Q: What does DFT-r2SCAN give for Ta2NbWCu2 in Cmmm, #65?
A: The density is 13.55 g/cm³, the mean distance to the nearest neighbour is 2.718 Å, the lattice constant a is 4.404 Å, the lattice constant b is 13.10 Å, the lattice constant c is 3.252 Å and the mean distance from the Cu site to its 14 nearest neighbours is 2.910 Å.

Task: estimate the r2SCAN+D3(BJ) result for Bi4Te4SeS in P2/m, #10.
Answer: density 7.468 g/cm³, mean distance to the nearest neighbour 3.031 Å, lattice constant a 7.410 Å, lattice constant b 4.277 Å, lattice constant c 10.52 Å and β of the conventional cell 103.6 °

Task: estimate the DFT-r2SCAN result for Na2SO4 in I-42m.
Answer: density 2.118 g/cm³, mean distance to the nearest neighbour 1.714 Å, lattice constant a 5.398 Å, lattice constant c 7.642 Å and mean distance from the S site to its 4 nearest neighbours 1.483 Å
Experiment gives Na2SO4 (thenardite, Fddd) a density of 2.698 g/cm³.

Q: What does DFT-r2SCAN give for MoWO5 in Amm2, #38?
A: The density is 6.512 g/cm³, the mean distance to the nearest neighbour is 1.892 Å, the lattice constant a is 3.781 Å, the lattice constant b is 3.737 Å, the lattice constant c is 12.99 Å and the mean distance from the Mo site to its 6 nearest neighbours is 1.974 Å.

Q: What does DFT-HSE06 give for gamma-copper(I) bromide in F-43m, #216?
A: The density is 5.053 g/cm³, the mean distance to the nearest neighbour is 2.483 Å, the lattice constant a is 5.734 Å and the mean distance from the Br site to its 4 nearest neighbours is 2.483 Å.
Experiment gives CuBr (F-43m) a density of 5.169 g/cm³ (zincblende, single crystal, 300 K, X-ray density) and a = 5.691 Å (sphalerite, 298 K).

Task: estimate the DFT-r2SCAN result for Lu3N2 in R-3m.
Answer: density 11.10 g/cm³, mean distance to the nearest neighbour 2.327 Å, lattice constant a 3.369 Å, lattice constant c 25.23 Å and mean distance from the Lu site to its first shell of neighbours 2.353 Å

Task: estimate the DFT-r2SCAN result for LiTiIrSn in F-43m.
Answer: density 9.832 g/cm³, mean distance to the nearest neighbour 2.717 Å, lattice constant a 6.275 Å and mean distance from the Ti site to its 8 nearest neighbours 2.717 Å

Q: What does DFT-r2SCAN give for Ge2BiInTe5 in Cm?
A: The density is 6.219 g/cm³, the mean distance to the nearest neighbour is 2.805 Å, the lattice constant a is 13.90 Å, the lattice constant b is 6.117 Å, the lattice constant c is 9.587 Å and the β of the conventional cell is 133.5 °.

Q: What does r2SCAN+D3(BJ) give for SiS2-type beryllium iodide?
A: The density is 4.220 g/cm³, the mean distance to the nearest neighbour is 2.421 Å, the lattice constant a is 6.028 Å, the lattice constant b is 11.39 Å, the lattice constant c is 6.026 Å and the mean distance from the I site to its 2 nearest neighbours is 2.421 Å.
As measured, it has a density of 4.325 g/cm³ (orthorhombic, 298 K) and a = 6.025, b = 11.316, c = 6.035 Å (diffraction, on the paper's own axes).

Q: What does DFT-r2SCAN give for full-Heusler MnCo2Al ((001) biaxial strain, ε = +0.8%)?
A: The density is 7.258 g/cm³, the mean distance to the nearest neighbour is 2.458 Å, the shortest distance from Al to its first shell of neighbours is 2.458 Å, the longest distance from Al to its first shell of neighbours is 2.458 Å and the strain normal to the (001) plane is -0.818 %.

Task: estimate the DFT-r2SCAN result for ZnAu3 in Pm-3m, #221.
Answer: density 16.35 g/cm³, mean distance to the nearest neighbour 2.867 Å, lattice constant a 4.055 Å and mean distance from the Au site to its 12 nearest neighbours 2.867 Å

Q: What does DFT-PBEsol give for InGaOSe2 in Cc?
A: The density is 4.539 g/cm³, the mean distance to the nearest neighbour is 2.093 Å, the lattice constant a is 10.62 Å, the lattice constant b is 8.075 Å, the lattice constant c is 7.657 Å and the β of the conventional cell is 127.0 °.

Q: What does DFT-r2SCAN give for beta-cristobalite silica in I-42d, #122?
A: The density is 2.212 g/cm³, the mean distance to the nearest neighbour is 1.613 Å, the lattice constant a is 4.962 Å, the lattice constant c is 7.325 Å and the mean distance from the O site to its 2 nearest neighbours is 1.613 Å.
In the lab, it shows a = 5.07, c = 7.17 Å (β-cristobalite). In the lab, SiO2 (hexagonal quartz-like) shows a density of 2.65 g/cm³.

Q: What does DFT-r2SCAN give for HfAu5Al in P4/mmm?
A: The density is 15.45 g/cm³, the mean distance to the nearest neighbour is 2.699 Å, the lattice constant a is 4.309 Å, the lattice constant c is 6.893 Å and the mean distance from the Au site to its first shell of neighbours is 2.923 Å.

Q: What does DFT-r2SCAN give for CuAlSeS in Pm, #6?
A: The density is 3.343 g/cm³, the mean distance to the nearest neighbour is 2.210 Å, the lattice constant a is 5.751 Å, the lattice constant b is 6.034 Å, the lattice constant c is 5.771 Å and the β of the conventional cell is 90.09 °.

Q: What does DFT-PBEsol give for CdBe2S3 in I-4m2, #119?
A: The density is 3.639 g/cm³, the mean distance to the nearest neighbour is 2.183 Å, the lattice constant a is 3.585 Å, the lattice constant c is 16.09 Å and the mean distance from the Be site to its 4 nearest neighbours is 2.129 Å.